Simulation summary

BP (P6̄m2) (+2% biaxial strain parallel to (0001), zero out-of-plane strain) was studied in LDA (VWN) (remark: doubtful), where its mh* (harmonic average over directions) equals 0.329 m0.

Within DFT (LDA), Zn₃SSeTe (P3m1) is found to have a mh* (harmonic average over directions) of 0.215 m0.

Within PBE+D3(BJ), AlB₅P₆ (P6̄m2) is found to have a mh* (harmonic average over directions) of 0.499 m0.

GeSiO4 (P321) (-1% biaxial strain in the (0001) plane) was studied in DFT-r2SCAN (remark: doubtful), where its mh* (harmonic average over directions) equals 2.171 m0.

Within DFT-r2SCAN, SiO₂ (Ima2) ((001) plane strained biaxially by +1.5%) (remark: doubtful) is found to have a mh* (harmonic average over directions) of 4.211 m0.

In₂Te₅ (I4/m) was studied in DFT-PBEsol, where its mh* (harmonic average over directions) equals 0.290 m0, its shear modulus (VRH average) equals 15.28 GPa, its VRH-averaged elastic modulus E equals 36.44 GPa, its elastic stiffness c11 equals 42.54 GPa and its elastic stiffness c12 equals 3.71 GPa.

Within DFT-PBE, Al₂GaScO₆ (R3) (remark: doubtful) is found to have a mh* (harmonic average over directions) of 1.661 m0.

Pb2BiNbO6 (Amm2) (-2% biaxial strain in the (010) plane) was studied in DFT-r2SCAN, where its mh* (harmonic average over directions) equals 0.683 m0, its strain energy equals 3.978 meV atom⁻¹ and its ⟨σ∥⟩ (tension positive) equals -1.935 GPa.

ordered Hf₀.₅Zr₀.₅O₂ (Pmmm) was studied in DFT (LDA), where its mh* (harmonic average over directions) equals 1.931 m0.

Experiment gives unstrained CsPbBr3 (Pnma) a hole mass of 0.24 m_e (single crystal, angle-resolved photoelectron spectroscopy). Within DFT-r2SCAN, cubic CsPbBr3 (Pm-3m) (-1.5% uniaxial strain along [110]) is found to have a mh* (harmonic average over directions) of 0.173 m0, a strain energy of 0.516 meV atom⁻¹ and a uniaxial normal stress (compression negative) of -0.250 GPa.

Al₂B₂N₃P (Pmm2) was studied in rev-vdW-DF2, where its mh* (harmonic average over directions) equals 1.048 m0.

cubic perovskite MgCsF₃ (uniaxially strained by +3% along [111], zero transverse strain) was studied in PBE+D3(BJ), where its mh* (harmonic average over directions) equals 1.375 m0, its strain energy equals 4.555 meV atom⁻¹ and its uniaxial normal stress (compression negative) equals 3.717 GPa.